At the vdW-DF level, KTlO in C2/m shows a me* of 0.41 m0.
According to PET-OMat-S (machine-learned potential), EuAg2GeSi in No. 107 has a cell volume per atom of 20.4 A^3/atom.
According to DSH, C10H8N2S2 in P21/c (at 3 GPa) has a calculated minimum direct band gap of 4.630 eV.
At the PBEsol level, La4GeAsTe2 in No. 10 (biaxially strained by +0.5% in the (010) plane) shows a cell volume per atom of 31.1 A^3/atom.
At the HLE17 level, wolframite-type indium orthovanadate in No. 13 (biaxially strained by -1% in the (100) plane) (remark: doubtful) shows a me* of 3.14 m0.
At the rev-vdW-DF2 level, TiSnVS6 in No. 163 shows a magnetization M of 0.03 μ_B/atom.
According to PET-OMAD-S (machine-learned potential), Ca4NiS6 in No. 167 has an elastic constant C44 of 24.20 GPa, a Voigt-Reuss-Hill Poisson ratio ν_VRH of 0.282, a longitudinal wave velocity of the polycrystalline aggregate of 5.239 km/s, a shear sound speed (polycrystalline) of 2.886 km/s and a Debye temperature (elastic) of 352.3 K.
At the MS1 level, C5H3Cl2HgI2N in No. 15 (remark: doubtful: it includes the strain energy of another functional's geometry) shows a ΔEf of -0.14 eV per atom.
At the HSE06 level, Pd7Al3 in C2/m (-1.6% biaxial strain in the (010) plane) shows a cell volume per atom of 14.2 A^3/atom.
According to PBEsol, Ti2Co3Zn in No. 166 has a wavenumber of the lowest-lying optical phonon at the Brillouin zone centre (negative if imaginary) of -77.43 cm⁻¹.
According to rVV10, C14H10Br4FeS9 in No. 2 has a magnetization M of 0.13 μ_B/atom.
According to MACE-MPA-0 (machine-learned potential), Ca2Ir3Pb in No. 166 has a cell volume per atom of 20.0 A^3/atom.
At the PBEsol level, Zr4C2NO in No. 74 shows a ΔEf of -1.70 eV per atom.
At the PET-OMat-S (machine-learned potential) level, TiPt6Sn in No. 123 shows a modulus of rigidity (Hill average) of 74.94 GPa, a polycrystalline Young's modulus (Hill) of 200.8 GPa, an elastic constant C11 of 293.8 GPa, an elastic constant C12 of 172.4 GPa, an elastic constant C13 of 165.9 GPa and an elastic constant C33 of 287.8 GPa.
When C28H16N2 (C2/c) at ambient pressure is measured, the volume is 10.38 Å³/atom (190 K, diffraction). At the r²SCAN+D4 level, C28H16N2 in C2/c (at 1.5 GPa) shows a cell volume per atom of 9.1 A^3/atom.
According to PBEsol, Cd4SSe2Te in P-4m2 (-0.5% uniaxial strain along [001]) has a me* of 0.05 m0.
At the BEEF-vdW level, Y4AlSb5 in No. 87 (remark: doubtful: it includes the strain energy of another functional's geometry) shows a ΔEf of -0.78 eV per atom.
According to HSE06, MoRu12 in No. 204 has a density of states within about 0.4 eV of the Fermi energy of 0.841 states/eV per atom.
According to PBEsol, Nb9S8 in No. 1 has a ΔEf of -1.03 eV per atom.
According to r²SCAN-L, HfNbSi2C4 in No. 156 has a cell volume per atom of 12.7 A^3/atom.
At the r2SCAN level, Ba4Cu2Au in No. 2 (C2/m ordering) shows a cell volume per atom of 39.0 A^3/atom.
According to rVV10, C8H9N3O2Se2 in P-1 (on the lattice of C8H9N3O2S2) has an incompressibility of 24 GPa.
According to PBEsol, Zn7Cu in No. 69 has a density of states within about 0.2 eV of the Fermi energy of 0.297 states/eV per atom.
According to PBEsol, TiSiC2 in No. 186 has a calculated minimum direct band gap of 1.005 eV.
At the r2SCAN level, CsKTi2O12I2 in No. 5 (+2.4% biaxial strain parallel to (001), zero out-of-plane strain) shows a calculated minimum direct band gap of 2.399 eV.
According to HSE06@PBE, InAl2As3 in No. 44 (-1% uniaxial deformation along [001]) has a calculated electronic band gap of 1.86 eV.
When unstrained MoB (β, Cmcm) is measured, the band gap is 0 eV (metallic, no gap). According to HSE06, beta-molybdenum monoboride in No. 63 (uniaxially strained by +1.6% along [010], zero transverse strain) has a calculated electronic band gap of 0.00 eV.
According to PBEsol, FeNiAu2 in No. 99 has a mL (most magnetic element) of 0.062 μB.
At the AK13 level, Ga7AlTe2Se6 in No. 156 (+2% uniaxial deformation along [1-100]) shows a me* of 0.59 m0.
At the r2SCAN level, Fe2Co3Sn in No. 164 (in the unit cell of Fe2Co3Ga) shows a magnetization M of 1.77 μ_B/atom.
At the PET-OMat-S (machine-learned potential) level, Ti4CoCu8Al3 in P4/mmm shows a wavenumber of the lowest-lying optical phonon at the Brillouin zone centre (negative if imaginary) of 47.64 cm⁻¹.
At the PBEsol level, Eu2MgZnAl6 in C222 (+3% biaxial strain in the (100) plane, other dimensions held) shows a DOS spin polarization near EF of 69.34 %, a max. atomic spin moment ms of 6.820 μB, an E(ε) − E(0) of 16.67 meV per atom and a mean in-plane stress σ∥ (positive = tensile) of 4.023 GPa.